First-principles data

Within r2SCAN meta-GGA, Hf2ZrTi2N5 (space group Imm2) (-1.6% biaxial strain in the (100) plane) is found to have an atomic volume of 10.7 A^3/atom.
In the lab, unstrained NiSi (Pnma) shows a volume of 12.09 Å³/atom (diffraction). Within DFT (PBE), B20 NiSi (-1.6% equibiaxial strain in (001)) is found to have an atomic volume of 11.4 A^3/atom.